Experimentally, COS (R3m) has a refractive index of 1.574 (film, at 670 nm, 50 K, two-angle laser interferometry). We ran HSE06+BSE on rhombohedral COS in R3m (at 4.5 GPa) and found that its binding energy Eb of the lowest-energy direct exciton is 2.517 eV, its excitation energy of the lowest-lying bright excitonic state is 4.851 eV and its n_BSE(589 nm) is 2.000.

When cubic Mg3GaO in Pm-3m is calculated with HSE06, the lowest optical-branch frequency at the BZ center (negative for an imaginary mode) is 165.3 cm^-1.

We ran HSE06 on rhombohedral In3Al2As5 in R3m and found that its formation energy per atom is -0.44 eV atom⁻¹.

We ran PBEsol on orthorhombic Ga4NP2Bi in Pmm2 and found that its formation energy per atom is -0.08 eV atom⁻¹.

When orthorhombic MgSiPAs in I212121 is calculated with PBEsol, the transverse sound velocity vt of the polycrystalline aggregate is 3.129 km s⁻¹ and the Debye temperature ΘD from the average sound velocity is 372.3 K.

We ran r2SCAN on tetragonal Sc3Ni2Zn in P4/mmm ((100) biaxial strain, ε = -1.2%) and found that its lowest optical-branch frequency at the BZ center (negative for an imaginary mode) is 92.95 cm^-1.

We ran r2SCAN on Hf2Ti2CN3 in P4mm and found that its basal-plane resistivity due to electron-phonon scattering at 300 K is 19.29 uOhm cm, its e-ph resistivity at 300 K (I ∥ c) is 169.0 uOhm cm, its λep is 0.596 and its average distance an electron travels between collisions at 300 K is 4.282 nm.

We ran r2SCAN on tetragonal KZnHgGaSe4 in I-4 and found that its electron effective mass is 0.14 m₀.

We ran PBEsol on tetragonal ScAgS2 in P-421m and found that its theoretical minimum direct band gap is 0.719 eV.

When rhombohedral RhPdO2 in R-3m is calculated with PBEsol+DMFT, the maximum PM-phase persistent d-shell moment is 0.111 μB, the maximum equal-time d-shell moment is 1.032 μB and the mass enhancement factor is 1.290.

We ran r2SCAN on TaAgGa in P4/nmm and found that its density ρ is 11.60 g/cm³, its avg. NN distance rNN is 2.791 angstrom, its unit-cell edge length a is 3.388 angstrom, its lattice constant c is 8.944 angstrom and its average Ta-site bond length (9 nearest neighbors) is 2.789 angstrom.

When cubic SrPbF6 in Fm-3m is calculated with PBEsol, the relative permittivity εr (electronic contribution, averaged over directions) is 2.026, the n∞ (orientational average) is 1.423, the birefringence (ne − no) is 0.000 and the lowest optical-branch frequency at the BZ center (negative for an imaginary mode) is -26.86 cm^-1.